Relaxed structures from a DFT study of Cr on Pb's site in Pb2ZrTiO6 (R3m)

They can include metastable forms and reference structures, such as a clean host or a free molecule. Learned potentials proposed many of the starting structures, and made any amorphous part.

A periodic cell (1 Cr, 36 O, 11 Pb, 6 Ti and 6 Zr atoms, charge -4), relaxed in DD-RSH-CAM:
60
Lattice="5.7339 -6.621 -4.7477 -2.867 8.2762 -4.7477 5.7339 6.621 4.7477" pbc="T T T"
O 4.207 2.428 -7.434
Ti 2.917 1.723 -6.301
O 5.926 -1.555 -5.254
O 7.147 5.545 -5.257
O 1.441 5.66 -5.336
O 4.221 0.698 -5.244
O 4.37 5.595 -5.182
O 2.776 3.14 -5.111
Pb 0.313 3.547 -5.127
Pb 3.005 -1.293 -4.919
Pb 5.87 3.552 -4.865
Zr 5.902 0.106 -3.885
Zr 2.947 5.024 -3.875
Zr 8.711 4.969 -3.878
O 1.51 9.071 -2.95
O 4.35 -0.999 -2.885
Pb 8.331 1.828 -2.893
O 1.335 4.194 -2.907
O 2.767 6.723 -2.857
O 4.201 9.004 -2.907
O 7.202 -1.115 -2.816
O 5.455 1.735 -2.788
O 6.904 4.192 -2.817
O 8.443 6.627 -2.793
Pb 6.094 6.882 -2.823
O 4.201 4.02 -2.65
O -1.338 4.229 -2.689
Pb 5.545 -3.011 -2.59
Pb 3.089 1.82 -2.546
O 7.054 9.011 -2.497
Pb 0.205 6.477 -2.421
Ti 8.613 -1.712 -1.554
Ti 2.725 -1.623 -1.574
Ti 0.027 3.298 -1.598
Ti 2.969 8.29 -1.562
Ti 5.722 3.379 -1.464
Cr 10.321 0.64 -1.347
O 1.418 7.492 -0.664
O 2.84 9.918 -0.674
O 2.959 -0.071 -0.556
O 7.167 2.41 -0.595
O 4.373 2.364 -0.496
O 1.623 2.652 -0.517
O 7.243 7.258 -0.473
O 4.248 7.505 -0.451
O 4.361 12.375 -0.503
O 5.664 4.817 -0.36
O 10.223 2.318 -0.274
O 8.88 -0.153 -0.217
Pb 5.598 0.199 -0.06
Pb 2.688 4.702 -0.137
Zr 5.743 6.622 0.74
Zr 2.723 1.524 0.837
Zr 8.595 1.722 0.803
O 3.045 3.292 1.84
O 7.353 5.665 1.863
O 8.665 3.288 2.037
O 4.471 5.726 2.132
O 5.8 8.14 2.091
Pb 5.478 3.312 2.227

A periodic cell (1 Cr, 36 O, 11 Pb, 6 Ti and 6 Zr atoms, charge -2, net moment 4 μB), relaxed in DD-RSH-CAM with forces of up to 0.14 eV/Å left:
60
Lattice="5.7339 -6.621 -4.7477 -2.867 8.2762 -4.7477 5.7339 6.621 4.7477" pbc="T T T"
O 3.933 2.446 -7.831
Ti 2.848 1.698 -6.226
O 4.278 0.801 -5.436
O 7.145 5.619 -5.435
O 1.463 5.796 -5.397
O 5.86 -1.627 -5.308
O 2.938 3.296 -5.294
O 4.379 5.824 -5.265
Pb 2.856 -1.531 -4.738
Pb 5.775 3.306 -4.743
Cr 8.081 8.487 -4.385
Zr 5.826 -0.033 -3.87
Zr 2.894 5.009 -3.923
Zr 8.605 5.04 -3.949
O 8.309 6.859 -3.104
O 5.782 1.749 -2.969
O 1.31 4.191 -2.978
O 4.28 -0.852 -2.929
O 7.02 4.22 -2.942
O 2.746 6.748 -2.888
O 1.443 9.137 -2.884
O 4.116 9.074 -2.87
O 7.338 -0.83 -2.805
O 4.295 4.096 -2.847
O 7.079 9.231 -2.563
Pb 5.443 -3.357 -2.49
Pb 3.021 1.768 -2.399
Pb 0.131 6.49 -2.386
Pb 5.839 6.516 -2.378
Pb 8.78 1.615 -2.294
Ti 5.785 3.294 -1.564
Ti 8.607 -1.677 -1.455
Ti 2.785 -1.649 -1.498
Ti 0.042 3.267 -1.548
Ti 2.91 8.249 -1.469
O 2.996 -0.028 -0.559
O 7.393 2.44 -0.593
O 1.692 2.575 -0.637
O 7.238 7.406 -0.552
O 1.435 7.457 -0.605
O 2.83 9.91 -0.575
O 4.416 2.387 -0.542
O 5.833 5.057 -0.507
O 4.281 7.483 -0.546
O 4.385 12.402 -0.533
O 8.919 -0.142 -0.393
O 10.297 2.075 -0.399
Pb 5.522 0.053 -0.013
Pb 2.874 4.836 0
Pb 5.698 9.931 0.02
Zr 2.68 1.572 0.821
Zr 8.498 1.671 0.94
Zr 5.747 6.57 0.913
O 2.926 3.37 1.819
O 8.697 3.463 1.838
O 5.732 8.399 1.813
O 4.265 5.732 1.908
O 7.327 5.783 1.903
O 4.246 10.737 1.927
Pb 5.396 3.108 2.205

A periodic cell (36 O, 12 Pb, 6 Ti and 6 Zr atoms), relaxed in HSE06 with forces of up to 0.10 eV/Å left:
60
Lattice="5.7339 -6.621 -4.7477 -2.867 8.2762 -4.7477 5.7339 6.621 4.7477" pbc="T T T"
O 4.192 2.409 -7.607
Ti 2.89 1.648 -6.227
O 5.726 -1.659 -5.328
O 4.26 0.828 -5.296
O 2.814 3.303 -5.318
O 1.43 5.802 -5.332
O 4.318 5.801 -5.295
O 7.157 5.797 -5.33
Pb 8.504 8.252 -4.751
Pb 2.904 -1.654 -4.743
Pb 0.03 3.302 -4.746
Pb 5.765 3.297 -4.744
Zr 5.757 -0.012 -3.866
Zr 2.882 4.964 -3.872
Zr 8.615 4.951 -3.878
O 4.237 -0.867 -2.885
O 7.272 -0.883 -2.872
O 5.734 1.75 -2.882
O 1.323 4.128 -2.889
O 4.352 4.064 -2.873
O 7.053 4.124 -2.889
O 2.778 6.727 -2.875
O 8.504 6.711 -2.881
O 4.194 9.045 -2.858
O 1.502 9.102 -2.891
O 7.234 9.085 -2.886
Pb 5.547 -3.329 -2.439
Pb 8.66 1.625 -2.415
Pb 2.939 1.655 -2.416
Pb 0.092 6.56 -2.421
Pb 5.859 6.574 -2.426
Ti 2.811 -1.657 -1.481
Ti 8.557 -1.67 -1.485
Ti 0.003 3.293 -1.486
Ti 5.745 3.3 -1.481
Ti 2.893 8.251 -1.48
O 2.898 0.005 -0.571
O 8.631 -0.005 -0.571
O 1.439 2.499 -0.575
O 4.317 2.482 -0.575
O 7.168 2.491 -0.572
O 10.062 2.472 -0.568
O 5.729 4.966 -0.575
O 7.154 7.449 -0.58
O 1.42 7.452 -0.58
O 2.817 9.932 -0.572
O 4.261 7.458 -0.541
O 4.326 12.428 -0.533
Pb 5.647 -0.006 -0.007
Pb 2.901 4.952 0.002
Zr 2.802 1.634 0.882
Zr 8.548 1.637 0.885
Zr 5.756 6.613 0.889
O 2.936 3.405 1.866
O 8.668 3.404 1.873
O 7.275 5.743 1.882
O 4.229 5.771 1.867
O 5.74 8.376 1.867
O 4.357 10.692 1.884
Pb 5.545 3.227 2.303

A periodic cell (36 O, 12 Pb, 6 Ti and 6 Zr atoms), relaxed in DD-RSH-CAM with forces of up to 0.16 eV/Å left:
60
Lattice="5.7339 -6.621 -4.7477 -2.867 8.2762 -4.7477 5.7339 6.621 4.7477" pbc="T T T"
O 4.175 2.453 -7.652
Pb 2.92 4.907 -7.161
Ti 2.865 1.64 -6.246
O 5.782 -1.66 -5.33
O 4.279 0.838 -5.338
O 2.828 3.31 -5.348
O 1.38 5.793 -5.326
O 4.273 5.794 -5.347
O 7.108 5.791 -5.336
Pb 0.082 3.301 -4.744
Pb 5.818 3.325 -4.742
Pb 2.85 8.256 -4.733
Pb 8.581 8.286 -4.733
Zr 5.645 -0.008 -3.872
Zr 2.901 4.948 -3.862
Zr 8.652 4.959 -3.869
O 4.176 -0.886 -2.873
O 7.219 -0.831 -2.912
O 5.806 1.756 -2.881
O 1.368 4.091 -2.909
O 4.412 4.095 -2.868
O 7.105 4.115 -2.915
O 2.831 6.712 -2.895
O 8.556 6.722 -2.894
O 1.465 9.028 -2.893
O 4.169 9.063 -2.896
O 7.213 9.056 -2.895
Pb 2.611 1.558 -2.452
Pb 8.395 1.599 -2.426
Pb 5.823 6.565 -2.417
Pb 0.098 6.652 -2.404
Ti 2.88 -1.677 -1.498
Ti 8.595 -1.667 -1.499
Ti -0.074 3.306 -1.491
Ti 5.656 3.284 -1.492
Ti 2.879 8.273 -1.493
O 2.804 -0.008 -0.599
O 8.54 -0.012 -0.595
O 1.417 2.493 -0.605
O 7.163 2.498 -0.604
O 10.049 2.494 -0.558
O 5.778 4.972 -0.598
O 1.43 7.456 -0.597
O 4.278 7.466 -0.584
O 7.173 7.463 -0.595
O 2.826 9.928 -0.597
O 4.264 12.419 -0.613
O 4.33 2.499 -0.539
Pb 2.711 4.937 -0.013
Pb 8.463 4.937 0
Zr 2.851 1.649 0.853
Zr 8.574 1.648 0.872
Zr 5.627 6.597 0.861
O 7.213 5.787 1.829
O 2.764 3.404 1.85
O 8.526 3.412 1.852
O 4.184 5.716 1.88
O 5.808 8.363 1.852
O 4.4 10.698 1.877
Pb 5.75 3.307 2.351

A periodic cell (1 Cr, 36 O, 11 Pb, 6 Ti and 6 Zr atoms, charge +3, net moment 1 μB), relaxed in HSE06 with forces of up to 0.24 eV/Å left:
60
Lattice="5.7339 -6.621 -4.7477 -2.867 8.2762 -4.7477 5.7339 6.621 4.7477" pbc="T T T"
O 4.169 2.257 -7.838
Pb 2.829 4.708 -7.278
Ti 2.83 1.586 -6.265
O 4.359 0.833 -5.371
O 5.89 -1.656 -5.312
O 2.988 3.25 -5.343
O 1.374 5.734 -5.318
O 4.388 5.788 -5.243
Pb 0.171 3.099 -4.796
Pb 5.73 3.222 -4.794
Pb 2.941 8.229 -4.74
Cr -1.99 7.693 -4.474
Zr 5.54 -0.021 -3.935
Zr 2.928 4.919 -3.918
Zr 8.796 4.77 -3.8
O 8.671 6.742 -3.073
O 7.133 -0.882 -2.901
O 5.858 1.727 -2.882
O 1.468 4.031 -2.874
O 7.11 4.208 -2.931
O 4.152 9.122 -2.91
O 4.157 -0.901 -2.787
O 4.416 4.052 -2.841
O 2.888 6.659 -2.805
O 1.463 8.982 -2.827
O 7.198 9.122 -2.652
Pb 2.531 1.597 -2.5
Pb 8.328 1.617 -2.459
Pb 5.733 6.461 -2.401
Pb 0.306 6.589 -2.43
Ti 8.3 -1.565 -1.757
Ti 2.952 -1.776 -1.622
Ti 5.636 3.251 -1.495
Ti 2.92 8.236 -1.451
Ti -0.043 3.234 -1.418
O 8.379 0.015 -0.608
O 1.532 2.594 -0.552
O 7.179 2.57 -0.574
O 5.739 4.951 -0.569
O 7.26 7.37 -0.572
O 2.894 9.991 -0.583
O 2.545 -0.119 -0.46
O 4.361 2.428 -0.49
O 1.505 7.438 -0.529
O 4.345 7.497 -0.525
O 4.135 12.62 -0.454
O 10.074 2.592 -0.405
Pb 2.63 4.817 -0.289
Pb 8.313 4.856 -0.129
Zr 8.735 1.497 0.823
Zr 2.928 1.666 0.886
Zr 5.572 6.473 1.008
O 7.212 5.663 1.796
O 5.873 8.31 1.897
O 2.717 3.316 1.988
O 8.435 3.32 1.97
O 4.134 5.584 2.013
O 4.471 10.614 1.966
Pb 5.981 3.057 2.127
O 5.497 6.65 4.187

A periodic cell (1 Cr, 36 O, 11 Pb, 6 Ti and 6 Zr atoms, charge -4), relaxed in HSE06 with forces of up to 0.10 eV/Å left:
60
Lattice="5.7339 -6.621 -4.7477 -2.867 8.2762 -4.7477 5.7339 6.621 4.7477" pbc="T T T"
O 4.212 2.435 -7.433
Ti 2.919 1.721 -6.304
O 7.144 5.557 -5.253
O 1.449 5.662 -5.331
O 5.918 -1.569 -5.244
O 4.227 0.69 -5.244
O 4.38 5.61 -5.18
O 2.79 3.135 -5.095
Pb 0.298 3.537 -5.148
O 4.513 -4.29 -5.002
Pb 3.012 -1.313 -4.937
Pb 5.854 3.555 -4.9
Zr 5.896 0.109 -3.892
Zr 2.935 5.025 -3.885
Zr 8.698 4.963 -3.881
O 4.352 -1.002 -2.886
Pb 8.339 1.8 -2.898
O 1.325 4.191 -2.897
O 4.204 9.007 -2.9
O 1.51 9.08 -2.938
O 7.204 -1.091 -2.803
O 5.446 1.733 -2.796
O 6.909 4.185 -2.825
O 8.443 6.626 -2.79
O 2.769 6.721 -2.847
Pb 6.08 6.866 -2.822
Pb 5.559 -3.021 -2.607
Pb 3.074 1.819 -2.571
O 4.193 4.027 -2.647
O 7.053 9.019 -2.489
Pb 0.188 6.472 -2.446
Ti 8.622 -1.687 -1.56
Ti 2.726 -1.622 -1.576
Ti 0.02 3.288 -1.594
Ti 2.961 8.298 -1.557
Ti 5.729 3.377 -1.476
Cr 10.301 0.663 -1.358
O 1.398 7.498 -0.667
O 2.963 -0.068 -0.55
O 7.181 2.398 -0.603
O 2.843 9.926 -0.647
O 4.378 2.359 -0.483
O 1.623 2.657 -0.519
O 7.245 7.255 -0.461
O 4.364 12.372 -0.486
O 4.242 7.503 -0.429
O 5.662 4.812 -0.35
O 8.885 -0.161 -0.207
Pb 2.699 4.714 -0.171
Pb 5.601 0.2 -0.081
Zr 2.733 1.537 0.829
Zr 8.602 1.712 0.798
Zr 5.744 6.626 0.75
O 3.053 3.308 1.847
O 7.348 5.659 1.865
O 8.658 3.278 2.044
O 4.475 5.726 2.139
O 5.822 8.147 2.103
O 4.376 10.831 2.079
Pb 5.489 3.312 2.209

A periodic cell (1 Cr, 36 O, 11 Pb, 6 Ti and 6 Zr atoms, charge +3, net moment 1 μB), relaxed in DD-RSH-CAM with forces of up to 0.11 eV/Å left:
60
Lattice="5.7339 -6.621 -4.7477 -2.867 8.2762 -4.7477 5.7339 6.621 4.7477" pbc="T T T"
O 4.189 2.245 -7.843
Pb 2.818 4.712 -7.244
Ti 2.844 1.592 -6.279
O 4.366 0.837 -5.377
O 2.991 3.246 -5.355
O 5.885 -1.665 -5.307
O 1.371 5.725 -5.339
O 4.36 5.805 -5.274
Pb 0.184 3.095 -4.77
Pb 5.737 3.223 -4.76
Pb 2.941 8.24 -4.719
Cr -1.964 7.677 -4.46
Zr 5.516 -0.023 -3.929
Zr 2.94 4.925 -3.919
Zr 8.819 4.76 -3.791
O 8.7 6.73 -3.076
O 7.129 -0.858 -2.907
O 5.846 1.733 -2.892
O 1.489 4.007 -2.902
O 4.432 4.066 -2.853
O 7.13 4.197 -2.942
O 4.157 9.119 -2.912
O 4.144 -0.903 -2.791
O 2.887 6.67 -2.825
O 1.469 9.001 -2.834
O 7.208 9.115 -2.672
Pb 2.508 1.608 -2.489
Pb 8.299 1.624 -2.44
Pb 5.747 6.471 -2.368
Pb 0.311 6.612 -2.401
Ti 8.284 -1.55 -1.763
Ti 2.948 -1.774 -1.622
Ti 5.619 3.256 -1.489
Ti 2.934 8.23 -1.452
Ti -0.059 3.232 -1.411
O 8.371 0.016 -0.614
O 1.517 2.588 -0.566
O 7.158 2.571 -0.586
O 5.744 4.951 -0.573
O 7.279 7.372 -0.596
O 2.922 9.977 -0.582
O 2.544 -0.133 -0.462
O 4.34 2.443 -0.498
O 1.506 7.453 -0.547
O 4.351 7.48 -0.537
O 4.146 12.617 -0.457
O 10.068 2.578 -0.409
Pb 2.6 4.807 -0.265
Pb 8.287 4.853 -0.11
Zr 8.742 1.494 0.826
Zr 2.923 1.682 0.89
Zr 5.55 6.468 1.025
O 7.193 5.651 1.796
O 5.875 8.301 1.898
O 2.697 3.34 1.958
O 8.433 3.321 1.957
O 4.119 5.598 2.019
O 4.494 10.609 1.97
Pb 6.001 3.038 2.145
O 5.532 6.626 4.201

A periodic cell (1 Cr, 36 O, 11 Pb, 6 Ti and 6 Zr atoms, charge +4), relaxed in r2SCAN with forces of up to 0.26 eV/Å left:
60
Lattice="5.7339 -6.621 -4.7477 -2.867 8.2762 -4.7477 5.7339 6.621 4.7477" pbc="T T T"
O 3.944 2.417 -7.844
Ti 2.835 1.605 -6.203
O 2.69 3.361 -5.37
O 7.088 5.652 -5.301
O 5.623 -1.731 -5.188
O 4.155 0.876 -5.181
O 1.451 5.922 -5.248
O 4.311 5.934 -5.156
Pb 3.013 -1.451 -4.937
Pb 0.08 3.291 -4.898
Pb 5.92 3.316 -4.88
Pb 2.771 8.094 -4.874
Cr 5.625 -5.556 -4.419
Zr 2.925 4.928 -3.912
Zr 8.591 5.156 -3.885
Zr 5.861 -0.026 -3.821
O 7.228 9.004 -3.153
O 7.046 4.031 -2.869
O 4.202 -0.822 -2.841
O 5.583 1.727 -2.784
Pb 8.666 1.939 -2.783
O 1.261 4.122 -2.786
O 4.297 4.086 -2.755
O 2.684 6.657 -2.792
O 4.256 8.957 -2.765
O 1.387 9.025 -2.747
O 7.257 -0.758 -2.579
Pb 3.185 1.603 -2.605
O 8.396 6.607 -2.561
Pb 0.256 6.687 -2.511
Pb 5.55 -3.099 -2.415
Pb 5.791 6.571 -2.446
Ti 8.551 -1.917 -1.717
Ti -0.042 3.435 -1.643
Ti 2.789 -1.581 -1.462
Ti 5.795 3.333 -1.528
Ti 2.909 8.313 -1.478
O 5.688 4.982 -0.559
O 2.998 0.025 -0.546
O 7.172 2.446 -0.546
O 4.209 2.592 -0.481
O 4.167 7.309 -0.476
O 1.366 7.443 -0.507
O 7.021 7.6 -0.513
O 4.348 12.348 -0.469
O 1.073 2.212 -0.386
O 10.088 2.16 -0.413
Pb 3.153 5.054 -0.352
O 2.828 9.801 -0.343
Zr 2.938 1.616 0.787
Zr 8.409 1.838 0.946
Zr 5.733 6.663 0.967
O 5.531 8.441 1.847
O 4.225 5.526 1.872
O 7.215 5.662 1.922
O 2.615 3.277 1.984
O 8.685 3.385 2.034
O 4.162 10.668 2.128
Pb 5.747 3.58 2.287
O 5.639 6.418 4.171

A periodic cell (1 Cr, 36 O, 11 Pb, 6 Ti and 6 Zr atoms, charge +3, atomic moments summing to 0.9 μB), relaxed in r2SCAN with forces of up to 0.15 eV/Å left:
60
Lattice="5.7339 -6.621 -4.7477 -2.867 8.2762 -4.7477 5.7339 6.621 4.7477" pbc="T T T"
O 4.046 2.405 -7.843
Ti 2.798 1.676 -6.239
O 2.897 3.376 -5.353
O 7.048 5.633 -5.364
O 5.702 -1.664 -5.291
O 4.277 0.909 -5.297
O 1.428 5.876 -5.272
O 4.273 5.998 -5.212
Pb 5.662 3.312 -4.81
Cr 5.655 -5.598 -4.474
Zr 2.814 4.952 -3.882
Zr 8.502 5.149 -3.922
Zr 5.752 0.01 -3.85
O 7.295 9.079 -3.068
O 7.14 3.953 -2.912
O 4.324 8.936 -2.869
O 4.234 -0.869 -2.849
O 5.54 1.772 -2.831
O 4.402 4.231 -2.811
O 2.757 6.713 -2.832
O 1.494 9.168 -2.769
O 7.245 -0.715 -2.678
Pb 8.503 1.956 -2.713
O 1.39 4.027 -2.722
Pb 2.925 1.549 -2.557
O 8.592 6.6 -2.602
Pb -0.213 6.612 -2.466
Pb 5.606 6.639 -2.464
Pb 5.563 -3.098 -2.411
Ti 8.518 -1.904 -1.757
Ti -0.03 3.392 -1.631
Ti 2.774 -1.594 -1.479
Ti 5.69 3.332 -1.504
Ti 2.8 8.275 -1.533
O 3.043 0.046 -0.576
O 7.178 2.404 -0.605
O 5.867 4.972 -0.565
O 4.245 7.279 -0.58
O 1.161 2.231 -0.47
O 10.12 2.23 -0.452
O 4.196 2.669 -0.508
O 1.458 7.505 -0.458
O 7.136 7.546 -0.51
O 3.043 9.875 -0.504
O 4.341 12.382 -0.495
Pb 2.931 5.121 -0.302
Pb 8.493 5.19 -0.205
Pb 5.661 -0.165 -0.129
Pb 5.537 9.907 -0.139
Zr 2.901 1.612 0.788
Zr 8.469 1.849 0.908
Zr 5.663 6.629 0.964
O 4.17 5.545 1.831
O 5.575 8.431 1.798
O 2.56 3.314 1.912
O 7.298 5.816 1.887
O 8.582 3.43 1.984
O 4.303 10.724 1.964
Pb 5.692 3.328 2.328
O 5.606 6.376 4.12
